Calculated properties

Q: What does r2SCAN give for In8Ag (space group No. 139)?
A: The atomic volume is 25 Å³/atom.

Q: What does r²SCAN+D3(BJ) give for Pt8Ag3PdGe4 (space group Cm)?
A: The atomic volume is 16 Å³/atom.

Task: estimate the vdW-DF3-opt2 result for Sc6Co3AsP2 (space group C2).
Answer: atomic volume 16 Å³/atom

Q: What does PET-OMAD-S (machine-learned potential) give for Au2WTa5 (space group No. 115)?
A: The atomic volume is 17 Å³/atom.

Q: What does r2SCAN give for WCr2 (space group I4/mmm)?
A: The atomic volume is 13 Å³/atom.

Q: What does SevenNet-0 (machine-learned potential) give for GaLa3C (space group No. 12) (remark: doubtful: it relaxed to a cell whose proportions differ from the given one's by over 8%)?
A: The atomic volume is 28 Å³/atom.

Task: estimate the r2SCAN result for Ag3AuSb4Te4 (space group Cm).
Answer: atomic volume 29 Å³/atom

Q: What does HSE06 give for Ba2CN2BrCl (space group P1)?
A: The atomic volume is 26 Å³/atom.

Task: estimate the r2SCAN result for Al3Fe3Mn2 (space group No. 71).
Answer: atomic volume 11 Å³/atom

Task: estimate the vdW-DF2 result for L21-AlNi2Ti.
Answer: atomic volume 13 Å³/atom

Q: What does HSE06 give for Ni2RuW (space group No. 123)?
A: The atomic volume is 12 Å³/atom.

Q: What does PBEsol give for Zn2HgSSe2 (space group No. 8)?
A: The atomic volume is 23 Å³/atom.

Q: What does LDA give for BiInCuCo (space group No. 31)?
A: The atomic volume is 17 Å³/atom.

Task: estimate the PBEsol result for Al6AuDy2Si4 (space group No. 166) (remark: not the ground state).
Answer: atomic volume 19 Å³/atom
In experiments on it, the volume is 19.61 Å³/atom (293 K, diffraction).

Q: What does HSE06 give for Ga6PSb3As2 (space group No. 5)?
A: The atomic volume is 25 Å³/atom.

Task: estimate the PET-OMAD-S (machine-learned potential) result for V3Mo (space group Cmcm).
Answer: atomic volume 13 Å³/atom